Calculated properties

| compound | symmetry | case | method | remark | result | expt. |
|---|---|---|---|---|---|---|
| lithium oxide (Li<sub>2</sub>O) | I4<sub>1</sub>/amd | - | rigid-ion Morse (force field) | - | atomic volume 9.6 Å³/atom | Li2O (Fm-3m): volume 8.26 Å³/atom (diffraction) |
| BCo<sub>3</sub>Sr | Imma | - | LDA | - | net spin moment 0.64 Bohr magnetons per atom | - |
| Co<sub>5</sub>Rh<sub>4</sub> | I4/mmm | - | r²SCAN | doubtful: it includes the strain energy of another functional's geometry | ΔH<sub>f</sub> 0.03 eV/atom | - |
| lithium tetraselenophosphate (Li<sub>3</sub>PSe<sub>4</sub>) | Pmn2<sub>1</sub> | - | PBEsol | without LO-TO splitting | highest optical phonon frequency at Γ 444 1/cm | - |
| AgCaSn<sub>2</sub> | P4/nmm | - | HSE06 | - | K<sub>0</sub> 46 GPa | - |
| Pd<sub>2</sub>W<sub>3</sub> | I4/mmm | +1% (110) biaxial strain | PBEsol | - | atomic volume 15.1 Å³/atom | - |
| Hf<sub>3</sub>SSe<sub>3</sub>Te<sub>2</sub> | Cm | +0.8% (100) biaxial strain | r2SCAN+D3(BJ) | - | a-axis length 14.19 Å; unit-cell edge length b 3.836 Å; unit cell dimension c 9.388 Å; density ρ 7.252 g/cm³; mean nearest-neighbour distance 2.662 Å; minimum first-shell coordination distance d<sub>min</sub> of S 2.516 Å | - |
| FeIn<sub>2</sub> | Fddd | lattice parameters set to OsIn<sub>2</sub> values | PBEsol | - | density of states within about 0.2 eV of the Fermi energy 0.839 states/eV per atom; spin polarization near the Fermi level -53.21 %; highest spin magnetic moment among all atomic sites 2.024 Bohr magnetons | - |